Q: What does rSCAN give for zinc-blende CdS (space group F-43m, #216) (external pressure of 0.5 GPa)?
A: The calculated E_g is 1.5 eV.
Experiment gives CdS (zincblende, F-43m) at ambient pressure a band gap of 2.4 eV (300 K, direct).

Task: estimate the r2SCAN result for trigonal YAlN2 (space group P3m1, #156) (same cell size and shape as InAlN2).
Answer: calculated E_g 2.4 eV

Task: estimate the PBEsol result for monoclinic BaGaSiH (space group Cm, #8).
Answer: calculated E_g 0.4 eV

Task: estimate the GW (G0W0 from PBE) result for B1 CaS ([001] axis strained uniaxially by +1%).
Answer: calculated E_g 4.1 eV
When unstrained CaS (Fm-3m) is measured, the band gap is 4.41 eV.

Task: estimate the HSE06@PBE result for tetragonal K2PtBr4 (space group P4/mmm, #123) (+2% biaxial strain parallel to (001)).
Answer: calculated E_g 2.8 eV

Task: estimate the mBJ result for zinc-blende InP (space group F-43m, #216) ([111] axis strained uniaxially by +2.4%).
Answer: calculated E_g 1.4 eV
When unstrained InP (cubic (-43m), F-43m) is measured, the band gap is 1.35 eV.

Q: What does HSE06@PBE give for CuPt-ordered InAlP2?
A: The calculated E_g is 2.0 eV.
Measurements on Al0.5In0.5P (alloy, F-43m) find a smallest direct gap of 2.69 eV (film, 5 K).

Task: estimate the PBEsol result for NaCl-type BaSe ([110] axis strained uniaxially by -1.5%).
Answer: calculated E_g 1.8 eV
Experimentally, unstrained BaSe (Fm-3m) has a band gap of 3.7 eV.

Task: estimate the PBEsol result for cubic LiAg2Ge (space group Fm-3m, #225).
Answer: calculated E_g 0.0 eV

Task: estimate the GLLB-SC result for cubic RuSe2.
Answer: calculated E_g 1.0 eV
Experimentally, it has an optical gap of 1.0 eV (300 K, direct).

Q: What does PBEsol give for cubic LuAuSn (space group F-43m, #216)?
A: The calculated E_g is 0.0 eV.

Q: What does PBE give for trigonal ScInGaN3 (space group P3m1, #156)?
A: The calculated E_g is 1.6 eV.

Q: What does GW (G0W0 from PBEsol) give for zinc-blende AlAs (space group F-43m, #216)?
A: The calculated E_g is 2.0 eV.
Experimentally, AlAs (F-43m) has a band gap of 2.16 eV (cubic, indirect).

Q: What does PBE give for tetragonal OsO2 (space group P4_2/mnm, #136) (+1% biaxial strain parallel to (001))?
A: The calculated E_g is 0.0 eV.

Q: What does HSE06@PBE give for zinc-blende CdTe (space group F-43m, #216) (+1.2% biaxial strain parallel to (001))?
A: The calculated E_g is 1.4 eV.
Experimentally, unstrained CdTe (zinc blende, F-43m) has a band gap of 1.5 eV.

Q: What does HSE06@PBE give for trigonal Zn2STe (space group P3m1, #156) (+3% biaxial strain parallel to (0001), zero out-of-plane strain)?
A: The calculated E_g is 1.0 eV.
As measured, unstrained ZnS0.5Te0.5 (alloy) has a band gap of 2.36 eV.

Task: estimate the PBEsol result for Hf3TiC4 (space group Pm-3m).
Answer: calculated E_g 0.0 eV

Q: What does PBEsol give for zinc-blende ZnTe?
A: The calculated E_g is 1.3 eV.
As measured, ZnTe (F-43m) has a band gap of 2.25 eV (cubic, 300 K).

Task: estimate the rev-vdW-DF2 result for orthorhombic ScY2AlN4 (space group Cmmm, #65).
Answer: calculated E_g 0.4 eV

Q: What does PBE0 give for tetragonal Ge3Si (space group P-4m2, #115) (-3% biaxial strain parallel to (001))?
A: The calculated E_g is 1.3 eV.

Task: estimate the LDA result for trigonal MoVC (space group P3m1, #156).
Answer: calculated E_g 0.0 eV
Measurements on MoVC (hexagonal) find a band gap of 0 eV (a metal, no gap).

Q: What does LDA give for CaAuBi (space group F-43m)?
A: The calculated E_g is 0.0 eV.

Q: What does GW (G0W0 from LDA) give for rock-salt LiF (+2% biaxial strain parallel to (111), zero out-of-plane strain)?
A: The calculated E_g is 13.6 eV.
When unstrained LiF (Fm-3m) is measured, the band gap is 14.2 eV.

Task: estimate the LDA result for rhombohedral TaWMoC2 (space group R3m, #160).
Answer: calculated E_g 0.0 eV

Task: estimate the GW (G0W0 from PBE) result for tetragonal ScInN2 (space group P4/mmm, #123) (+2.4% shear, axes [001] and [110]).
Answer: calculated E_g 1.2 eV

Q: What does PBEsol give for cubic NbRu2Al (space group Fm-3m, #225) (external pressure of 3 GPa)?
A: The calculated E_g is 0.0 eV.

Task: estimate the HSE06@PBE result for Ca2PI (space group R-3m).
Answer: calculated E_g 2.4 eV

Q: What does HSE06@PBE give for zinc-blende GaN (space group F-43m)?
A: The calculated E_g is 3.0 eV.
As measured, it has a band gap of 3.28 eV (zincblende, 0 K).

Task: estimate the r2SCAN result for beta-brass (CuZn) (external pressure of 12 GPa).
Answer: calculated E_g 0.0 eV
In experiments on CuZn (Pm-3m) at ambient pressure, the band gap is 0 eV (metallic, no gap).

Task: estimate the GW (G0W0 from PBEsol) result for Nowotny–Juza LiZnN (external pressure of 5 GPa).
Answer: calculated E_g 1.8 eV
In the lab, LiZnN (F-43m) at ambient pressure shows a band gap of 1.91 eV (at an unstated temperature).

Task: estimate the HSE06@PBE result for antiperovskite Na3OCl (+0.5% biaxial strain parallel to (001)).
Answer: calculated E_g 3.7 eV

Q: What does r2SCAN give for beta-PdCu ([110] axis strained uniaxially by -2%)?
A: The calculated E_g is 0.0 eV.
In experiments on unstrained PdCu (Pm-3m), the band gap is 0 eV (metallic, no gap).